When TiTaAl2 in I4/mmm is calculated with PET-OMAD-S (machine-learned potential), the shear modulus (VRH average) is 71.70 GPa, the Hill-averaged Young's modulus is 181.7 GPa, the c11 is 169.2 GPa, the c12 is 125.0 GPa, the c13 is 88.57 GPa and the c33 is 227.6 GPa.
We ran WC on trigonal Pb2CdTe3 in P-3m1 and found that its shear modulus (VRH average) is 19.86 GPa, its Hill-averaged Young's modulus is 52.37 GPa, its c11 is 74.55 GPa, its c12 is 33.42 GPa, its c13 is 38.22 GPa and its c33 is 63.76 GPa.
When Nb3VFe4Sb4 in P-43m is calculated with PET-OMAD-S (machine-learned potential), the shear modulus (VRH average) is 65.38 GPa, the Hill-averaged Young's modulus is 174.6 GPa, the maximum phonon frequency at Γ (simulation cell) is 313.4 cm-1, the mixing energy relative to NbFeSb and VFeSb in the F-43m structure is 7.106 meV per atom, the polycrystalline Poisson's ratio ν (Hill average) is 0.335 and the polycrystalline longitudinal sound velocity is 5.535 km/s.
When monoclinic BaMg2BiAs in C2/m is calculated with PET-OMAD-S (machine-learned potential), the shear modulus (VRH average) is 26.59 GPa, the Hill-averaged Young's modulus is 64.89 GPa, the maximum phonon frequency at Γ (simulation cell) is 270.1 cm-1, the mixing energy relative to BaMg2Bi2 and BaMg2As2 in the P-3m1 structure is 20.96 meV per atom, the polycrystalline Poisson's ratio ν (Hill average) is 0.220 and the polycrystalline longitudinal sound velocity is 3.762 km/s.
When zinc blende GaAs in F-43m (+1.5% isotropic strain within the (001) plane) is calculated with DFT-PBEsol, the shear modulus (VRH average) is 42.12 GPa, the Hill-averaged Young's modulus is 103.9 GPa, the energy relative to the unstrained structure is 3.060 meV per atom, the polycrystalline Poisson's ratio ν (Hill average) is 0.233 and the polycrystalline longitudinal sound velocity is 4.819 km/s. Experiment gives unstrained GaAs (F-43m) a Young's modulus of 116 GPa and a longitudinal speed of sound of 5.12 km/s. Experiment gives unstrained GaAs (sphalerite, F-43m) a Poisson's ratio of 0.29. Experiment gives unstrained GaAs (zincblende, F-43m) a shear modulus of 48.8 GPa (isotropic polycrystal average).
We ran DFT-PBEsol on cubic Na8SO3 in Pm-3m and found that its shear modulus (VRH average) is 23.43 GPa, its Hill-averaged Young's modulus is 58.94 GPa, its maximum phonon frequency at Γ (simulation cell) is 324.1 cm-1, its mixing energy relative to Na2O and Na2S in the Fm-3m structure is 59.84 meV per atom, its polycrystalline Poisson's ratio ν (Hill average) is 0.258 and its polycrystalline longitudinal sound velocity is 5.666 km/s.
We ran DFT-PBEsol on cubic RbW3 in Fm-3m and found that its shear modulus (VRH average) is 49.16 GPa, its Hill-averaged Young's modulus is 134.5 GPa, its maximum phonon frequency at Γ (simulation cell) is 161.0 cm-1, its polycrystalline Poisson's ratio ν (Hill average) is 0.368, its polycrystalline longitudinal sound velocity is 3.977 km/s and its polycrystalline shear wave velocity is 1.818 km/s.
We ran PET-OMAD-S (machine-learned potential) on cubic TiAgIrAl in F-43m and found that its shear modulus (VRH average) is 43.14 GPa, its Hill-averaged Young's modulus is 119.6 GPa, its c11 is 198.5 GPa, its c12 is 164.7 GPa, its c44 is 79.15 GPa and its polycrystalline Poisson's ratio ν (Hill average) is 0.387.
We ran DFT-PBEsol on tetragonal ordered Ga0.5Al0.5Sb in P-4m2 and found that its shear modulus (VRH average) is 30.19 GPa, its Hill-averaged Young's modulus is 76.11 GPa, its c11 is 98.59 GPa, its c12 is 21.32 GPa and its c13 is 38.79 GPa.
We ran DFT-PBEsol on rock salt KF and found that its shear modulus (VRH average) is 18.45 GPa, its Hill-averaged Young's modulus is 46.96 GPa, its c11 is 73.18 GPa, its c12 is 15.06 GPa, its c44 is 13.50 GPa and its maximum phonon frequency at Γ (simulation cell) is 204.4 cm-1. Experiment gives it a shear modulus of 16.7 GPa (isotropic average of measured elastic constants), a Young's modulus of 42.58 GPa (NaCl structure, polycrystal, 298 K, Voigt-Reuss-Hill average of single-crystal constants, from single-crystal elastic constants), a C11 of 64.8 GPa (NaCl type, single crystal, 300 K, adiabatic), a C12 of 15.2 GPa (single crystal, 300 K) and a C44 of 12.52 GPa (NaCl type, single crystal, 300 K, adiabatic).
We ran PET-OMat-S (machine-learned potential) on 4H-Au in P63/mmc and found that its shear modulus (VRH average) is 9.87 GPa, its Hill-averaged Young's modulus is 28.90 GPa, its c11 is 149.0 GPa, its c12 is 132.4 GPa, its c13 is 120.6 GPa and its c33 is 146.4 GPa. Experimentally, Au (Fm-3m) has a shear modulus of 27.5 GPa. Experimentally, Au (fcc, Fm-3m) has a Young's modulus of 78 GPa.
When trigonal Cs3BrCl2 in P-3m1 is calculated with PET-OMAD-S (machine-learned potential), the shear modulus (VRH average) is 9.48 GPa, the Hill-averaged Young's modulus is 23.96 GPa, the maximum phonon frequency at Γ (simulation cell) is 101.8 cm-1, the mixing energy relative to CsCl and CsBr in the Pm-3m structure is 5.638 meV per atom, the polycrystalline Poisson's ratio ν (Hill average) is 0.264 and the polycrystalline longitudinal sound velocity is 2.613 km/s.
When tetragonal GeO2 (pressurized to 12 GPa) is calculated with PET-OMAD-S (machine-learned potential), the shear modulus (VRH average) is 86.53 GPa, the Hill-averaged Young's modulus is 235.6 GPa, the c11 is 306.1 GPa, the c12 is 298.4 GPa, the c13 is 196.1 GPa and the c33 is 594.9 GPa. As measured, GeO2 (P42/mnm) at ambient pressure has a C11 of 337.2 GPa (single crystal, ultrasonics), a C12 of 188.2 GPa (single crystal, ultrasonics) and a C33 of 599.4 GPa (single crystal, ultrasonics). As measured, GeO2 (rutile structure, P42/mnm) at ambient pressure has a shear modulus of 150.8 GPa (298 K, isotropic average) and a C13 of 187.4 GPa (298 K). As measured, GeO2 (tetragonal, P42/mnm) at ambient pressure has a Young's modulus of 378 GPa (isotropic average).
When zinc blende CdSe in F-43m is calculated with DFT-PBEsol, the shear modulus (VRH average) is 15.61 GPa, the Hill-averaged Young's modulus is 42.62 GPa, the c11 is 64.58 GPa, the c12 is 46.57 GPa, the c44 is 22.56 GPa and the maximum phonon frequency at Γ (simulation cell) is 183.5 cm-1. Measurements on CdSe (F-43m) find a Young's modulus of 53 GPa (film, on GaSb (211)B substrate, nanoindentation). Measurements on CdSe (P63mc) find a shear modulus of 15.3 GPa.
When trigonal ScYGaN3 in P3m1 is calculated with PET-OMat-S+D3(BJ) (machine-learned potential), the shear modulus (VRH average) is 75.09 GPa, the Hill-averaged Young's modulus is 198.2 GPa, the c11 is 329.1 GPa, the c12 is 134.2 GPa, the c13 is 91.38 GPa and the c33 is 359.3 GPa.
We ran PET-OMAD-S (machine-learned potential) on tetragonal NbP in I41md (pressurized to 3 GPa) and found that its shear modulus (VRH average) is 96.95 GPa, its Hill-averaged Young's modulus is 248.5 GPa, its c11 is 307.4 GPa, its c12 is 166.2 GPa, its c13 is 132.0 GPa and its c33 is 251.6 GPa. In the lab, NbP (tetragonal non-centrosymmetric, I41md) at ambient pressure shows a C11 of 350 GPa (single crystal, 77 K, ultrasound pulse-echo). In the lab, NbP (tetragonal, I41md) at ambient pressure shows a C33 of 280 GPa (1.8 K, ultrasound pulse-echo with density).
We ran PET-OMAD-S (machine-learned potential) on tetragonal ZrSiO4 in I41/amd (pressurized to 10 GPa) and found that its shear modulus (VRH average) is 104.9 GPa, its Hill-averaged Young's modulus is 276.9 GPa, its c11 is 470.0 GPa, its c12 is 91.76 GPa, its c13 is 175.3 GPa and its c33 is 501.3 GPa. Experiment gives ZrSiO4 (I41/amd) at ambient pressure a C11 of 423.7 GPa (ultrasonic pulse superposition and phase comparison). Experiment gives ZrSiO4 (zircon, I41/amd) at ambient pressure a shear modulus of 109 GPa (single crystal, 298 K, isotropic average, nonmetamict), a Young's modulus of 165 GPa (ceramic, 298 K), a C12 of 69.2 GPa, a C13 of 149 GPa and a C33 of 500.4 GPa (293 K, resonant ultrasound spectroscopy).
We ran DFT-PBE on Na4HI3 in Pm-3m and found that its shear modulus (VRH average) is 8.82 GPa, its Hill-averaged Young's modulus is 22.20 GPa, its maximum phonon frequency at Γ (simulation cell) is 250.7 cm-1, its polycrystalline Poisson's ratio ν (Hill average) is 0.259, its polycrystalline longitudinal sound velocity is 2.970 km/s and its polycrystalline shear wave velocity is 1.694 km/s.
When monoclinic SiO2 in Cc is calculated with DFT-PBEsol, the shear modulus (VRH average) is 22.85 GPa, the Hill-averaged Young's modulus is 47.97 GPa, the polycrystalline Poisson's ratio ν (Hill average) is 0.050, the polycrystalline longitudinal sound velocity is 4.742 km/s and the polycrystalline shear wave velocity is 3.264 km/s. Experimentally, SiO2 (P3121) has a longitudinal speed of sound of 6.048 km/s (295 K, Voigt-Reuss-Hill average of measured elastic constants). Experimentally, SiO2 (amorphous) has a transverse speed of sound of 3.76 km/s. Experimentally, SiO2 (amorphous, glass) has a shear modulus of 31 GPa. Experimentally, SiO2 (amorphous, vitreous silica) has a Young's modulus of 75 GPa. Experimentally, SiO2 (amorphous, vitreous) has a Poisson's ratio of 0.17 (298 K).
When rhombohedral BAlN2 in R3m is calculated with DFT-PBEsol, the shear modulus (VRH average) is 141.5 GPa, the Hill-averaged Young's modulus is 357.8 GPa, the c11 is 433.7 GPa, the c12 is 174.2 GPa and the c13 is 100.9 GPa.
When orthorhombic Si2As2O in Cmc21 is calculated with PET-MAD-S 1.6 (machine-learned potential), the shear modulus (VRH average) is 33.78 GPa, the Hill-averaged Young's modulus is 76.10 GPa, the polycrystalline Poisson's ratio ν (Hill average) is 0.127, the polycrystalline longitudinal sound velocity is 4.670 km/s, the polycrystalline shear wave velocity is 3.054 km/s and the Debye temperature from elastic constants is 364.9 K.
We ran DFT-PBE on rock-salt CaTe in Fm-3m and found that its shear modulus (VRH average) is 23.83 GPa, its Hill-averaged Young's modulus is 58.99 GPa, its c11 is 83.69 GPa, its c12 is 14.41 GPa and its c44 is 18.47 GPa.
When cubic ordered InP0.75Sb0.25 in P-43m is calculated with GFN1-xTB (tight binding), the shear modulus (VRH average) is 15.62 GPa, the Hill-averaged Young's modulus is 43.24 GPa, the c11 is 78.93 GPa, the c12 is 54.04 GPa, the c44 is 18.18 GPa and the polycrystalline Poisson's ratio ν (Hill average) is 0.384.
We ran DFT-PBEsol on monoclinic HfO2 in P21/c and found that its shear modulus (VRH average) is 104.8 GPa, its Hill-averaged Young's modulus is 268.2 GPa, its polycrystalline Poisson's ratio ν (Hill average) is 0.280, its polycrystalline longitudinal sound velocity is 5.759 km/s and its polycrystalline shear wave velocity is 3.186 km/s. Experimentally, it has a shear modulus of 109.2 GPa (powder, sonic resonance at room temperature) and a Young's modulus of 240 GPa (monoclinic, 298 K). Experimentally, HfO2 (phase not stated) has a Poisson's ratio of 0.2.